Simulation summary

* BiF2O6S2Sb (Pm): DFT (LDA) mean atomic volume 16.3 Å³ per atom
* ZnNi4AlP (P4/mmm): DFT-PBEsol mean atomic volume 11.6 Å³ per atom
* ordered Cs0.5Rb0.5LiZnO2 (C222): DFT-r2SCAN mean atomic volume 14.6 Å³ per atom
* ordered Sn0.5Ge0.5S0.5Te0.5 (Cm): SevenNet-0 (machine-learned potential) (remark: doubtful: it relaxed to a cell whose proportions differ from the given one's by over 8%) mean atomic volume 28.8 Å³ per atom
* Au2BrCs3 (Immm), at a pressure of 2 GPa: r²SCANh mean atomic volume 42.4 Å³ per atom
* AgAuRhY (Pmmm): MACE-MPA-0 (machine-learned potential) mean atomic volume 18.5 Å³ per atom
* Ca2Mg3Cu (R-3m): DFT-r2SCAN mean atomic volume 25.1 Å³ per atom
* W2VC3 (Cm): DFT-HSE06 mean atomic volume 9.9 Å³ per atom
* P3Sc6Se2Te (C2/m): TM mean atomic volume 20.0 Å³ per atom
* ordered YAgSe1.5S0.5 (Cm): optB88-vdW mean atomic volume 25.6 Å³ per atom
* FeSb2 (I4/mcm): DFT (LDA) mean atomic volume 19.2 Å³ per atom; vs measured: FeSb2 (Pnnm): volume = 20.94 Å³/atom (diffraction)
* Ni2PdPtV2 (Pmm2): CHGNet 0.3.0 (machine-learned potential) mean atomic volume 13.1 Å³ per atom
* PtZr2 (Immm): DFT-PBEsol mean atomic volume 19.4 Å³ per atom
* Pt9CdIn2 (P-3m1): MACE-MPA-0 (machine-learned potential) mean atomic volume 16.6 Å³ per atom
* B3NP2 (P3m1): PET-OMAD-S (machine-learned potential) mean atomic volume 9.6 Å³ per atom
* BaIn2Y (P4/mmm): DFT-HSE06 mean atomic volume 32.0 Å³ per atom
* Li2BaTe2 (I4/mmm): PBEsol+D3 mean atomic volume 27.1 Å³ per atom
* Cd3HgTl4Cl4 (I-42m): DFT-r2SCAN mean atomic volume 29.7 Å³ per atom
* wolframite-type NbO4Sc (P2/c), biaxially strained by +1% in the (001) plane: DFT-r2SCAN mean atomic volume 11.8 Å³ per atom
* In5Mg3Ni4 (P-43m): DFT-PBEsol mean atomic volume 18.8 Å³ per atom
* AlGa3N3P (Pm), uniaxial strain ∥ [100]: -1.6%: DFT-HSE06 mean atomic volume 13.0 Å³ per atom
* AlBaCu2 (P63/mmc): DFT-HSE06 mean atomic volume 23.6 Å³ per atom
* ordered RbAuSe0.5Te0.25S0.25 (Imm2): DFT-PBEsol mean atomic volume 32.6 Å³ per atom
* C4Nb2TaTi (Pmmm): r²SCAN+D3(BJ)-ATM mean atomic volume 10.9 Å³ per atom
* BiISr2 (R-3m): HISS mean atomic volume 41.3 Å³ per atom
* CaIr2Zr2 (I4/mmm), biaxially strained by -3% in the (001) plane: LAK mean atomic volume 22.4 Å³ per atom
* Ga5Al2P3Sb4 (R3m), +1.5% biaxial strain in the (0001) plane: DFT-PBEsol mean atomic volume 25.5 Å³ per atom
* Hf2MoN4Zr (Pmmm): SevenNet-l3i5 (machine-learned potential) mean atomic volume 11.5 Å³ per atom
* Ga2Mg (R-3m): DFT (LDA) mean atomic volume 20.3 Å³ per atom; vs measured: Ga2Mg (P63/mmc): volume = 19.01 Å³/atom (diffraction)
* InO4V-III: PET-OMat-S (machine-learned potential) mean atomic volume 14.4 Å³ per atom; vs measured: volume = 13.53 Å³/atom (diffraction)
* Ca3AlO (Pm-3m): SG4 mean atomic volume 22.1 Å³ per atom
* ordered Si0.5Ge0.5 (P21): PET-MAD-S 1.6 (machine-learned potential) mean atomic volume 19.5 Å³ per atom